Q: What does QSGW give for rhombohedral NaScS2 (R-3m, rhombohedral) (uniaxial strain ∥ [11-20]: -3%)?
A: The calculated E_g (direct) is 4.775 eV.

Task: estimate the rVV10 result for C14H10In2Cl4O4 (P-1) (remark: doubtful: it relaxed to a cell whose proportions differ from the given one's by over 8%).
Answer: formation energy -0.52 eV atom⁻¹

Task: estimate the revTPSS result for D022 NbPd3.
Answer: DOS near E_F (about ±0.2 eV) 0.468 states/eV per atom and average electron speed at the Fermi level 4.549 10⁵ m/s

Task: estimate the MGGAC result for hexagonal BaHOBr (P63mc, hexagonal) (fixed SrHOBr cell).
Answer: electron effective mass 0.84 m_0

Q: What does DFT (r2SCAN) give for hexagonal InBi2 (P6/mmm, hexagonal) (uniaxial strain ∥ [1-100]: +0.8%) (remark: doubtful)?
A: The average electron speed at the Fermi level is 10.68 10⁵ m/s.

Task: estimate the DFT (r2SCAN) result for cubic NaAg3HfS4 (P-43m, cubic).
Answer: formation energy -0.90 eV atom⁻¹

Q: What does DFT (PBEsol) give for MgZnSSe (Pm) (+0.8% biaxial strain in the (001) plane)?
A: The longest Mg bond length in the first coordination shell is 2.559 angstrom and the lattice strain Δd/d_0 of the (001) planes is -0.646 %.

Q: What does AM05 give for trigonal YAuTe2 (P-3m1, trigonal)?
A: The frequency of the lowest Γ-point optical mode (negative values denote imaginary frequencies) is 63.09 cm^-1.

Q: What does PET-OMat-S+D3(BJ) (machine-learned potential) give for triclinic C12H12Cl4N2Ni (P-1, triclinic)?
A: The frequency of the lowest Γ-point optical mode (negative values denote imaginary frequencies) is 68.34 cm^-1.

Q: What does DFT (PBEsol) give for zinc-blende AlAs (F-43m) (-2% biaxial strain in the (001) plane)?
A: The average volume per atom is 22.4 Å^3/atom.
In the lab, unstrained AlAs (F-43m) shows a volume of 22.67 Å³/atom (diffraction).

Task: estimate the DFT (LDA) result for tetragonal InBi (P4/nmm, tetragonal) ((100)-plane biaxial strain: -3.6%).
Answer: DOS near E_F (about ±0.2 eV) 0.291 states/eV per atom

Task: estimate the DFT (r2SCAN) result for tetragonal GaNi6Si (P4/mmm, tetragonal).
Answer: DOS near E_F (about ±0.2 eV) 0.597 states/eV per atom, spin polarization near E_F -66.87 % and highest spin magnetic moment among all atomic sites 0.245 μ_B